Task: estimate the r2SCAN+D3(BJ) result for hexagonal MoSeTe in P6_3mc.
Answer: formation energy -0.5 eV per atom

Task: estimate the DFT (r2SCAN) result for hexagonal CrMoRu6 in P-6m2 (+3% uniaxial strain along [11-20]).
Answer: density of states within about 0.2 eV of the Fermi level 1.055 states/eV per atom, energy relative to the unstrained cell 14.63 meV/atom and uniaxial stress, positive in tension 10.89 GPa

As measured, Pb2ScNbO6 (alloy, Pm-3m) has a band gap of 3.2 eV (optical absorption edge).
Q: What does MS0 give for cubic Pb2ScNbO6?
A: The computed smallest direct gap is 2.803 eV.

Q: What does DFT-PBEsol give for tetragonal Hg3WN4 in I-42m (-2% uniaxial strain along [001])?
A: The computed band gap is 0.0 eV.

Task: estimate the DFT-PBEsol result for orthorhombic Nb3MoAl4 in Amm2.
Answer: density of states within about 0.4 eV of the Fermi level 0.722 states/eV per atom and energy relative to the I4mm order -1.336 meV/atom

Task: estimate the DFT-PBEsol result for rhombohedral K2NaYCl6 in R-3 (-1.5% biaxial strain in the (0001) plane).
Answer: volume 28 Å³ per atom

Task: estimate the MACE-MPA-0 (machine-learned potential) result for tetragonal Ta2Ag9Ni in I4/mmm (I4/mmm order with 67% unlike pairs).
Answer: bulk modulus 109 GPa

Q: What does DFT (r2SCAN) give for cubic Hf4NiPd7Zn4 in P-43m?
A: The formation energy is -0.6 eV per atom.

Q: What does DFT (LDA) give for triclinic NbPtS2TeSe in P1?
A: The density of states within about 0.4 eV of the Fermi level is 0.520 states/eV per atom.

Task: estimate the MEAM (force field) result for Rh in Im-3m.
Answer: energy relative to the fcc structure 272.8 meV/atom

Task: estimate the MACE-MPA-0+D3(BJ) (machine-learned potential) result for trigonal ScGaAlN3 in P3m1 (+1.8% shear strain between [0001] and [11-20]).
Answer: energy relative to the unstrained cell 1.045 meV/atom and shear stress 1.917 GPa

Task: estimate the hybrid DFT (HSE06) result for monoclinic MgHgS2 in Cm (-1% biaxial strain in the (001) plane).
Answer: lattice constant a 13.46 Å, lattice constant b 4.074 Å, lattice constant c 7.116 Å, density 4.987 g/cm³, mean distance to the nearest neighbour 2.470 Å and shortest distance from Hg to its first shell of neighbours 2.554 Å

Task: estimate the HSE12s result for monoclinic BaAl4S7 in C2/c.
Answer: computed band gap 3.9 eV

Q: What does DFT (r2SCAN) give for Heusler FeCo2Ge in Fm-3m?
A: The density of states within about 0.2 eV of the Fermi level is 0.156 states/eV per atom, the mean Fermi velocity is 9.721 10⁵ m/s, the spin polarisation near the Fermi level is 93.45 % and the largest spin moment on one atom is 3.103 μB.

Task: estimate the MACE-MPA-0 (machine-learned potential) result for hexagonal FeWP2 in P6_3/mmc.
Answer: volume 13 Å³ per atom

Task: estimate the HISS result for cubic NbV4Co in F-43m.
Answer: computed band gap 0.0 eV

Task: estimate the hybrid DFT (HSE06) result for cubic CsMnCl3 (-1.5% biaxial strain in the (001) plane).
Answer: net magnetic moment 0.0 μB per atom

Task: estimate the hybrid DFT (HSE06) result for monoclinic CoCr2Se4 in C2/m (+3% biaxial strain in the (001) plane).
Answer: density of states within about 0.2 eV of the Fermi level 0.213 states/eV per atom, spin polarisation near the Fermi level 79.62 % and largest spin moment on one atom 3.160 μB

Task: estimate the PET-OMat-S (machine-learned potential) result for Ga6AlN3P4 in R3m.
Answer: volume 17 Å³ per atom

Task: estimate the DFT-PBEsol result for tetragonal Co5WSi4 in P4/mmm.
Answer: density of states within about 0.2 eV of the Fermi level 0.659 states/eV per atom, spin polarisation near the Fermi level -3.55 %, shear modulus (Hill average) 78.04 GPa, Young's modulus (Hill average) 211.7 GPa, elastic constant C11 369.2 GPa and elastic constant C12 134.9 GPa

Task: estimate the PET-OMAD-S (machine-learned potential) result for Nb3Mo13 in Amm2.
Answer: volume 16 Å³ per atom

Q: What does DFT-PBEsol give for monoclinic Mn3IrRhSe8 in Cm (at 4 GPa) (remark: not the ground state)?
A: The volume is 17 Å³ per atom.

Q: What does DFT (r2SCAN) give for ZnHg4S4Se in P1 (remark: doubtful: the gap is so narrow that the bands may be crossed or inverted)?
A: The computed band gap is 0.1 eV.

Task: estimate the DFT-PBEsol result for monoclinic Ca4Ir2Co2AlGa in C2.
Answer: computed band gap 0.0 eV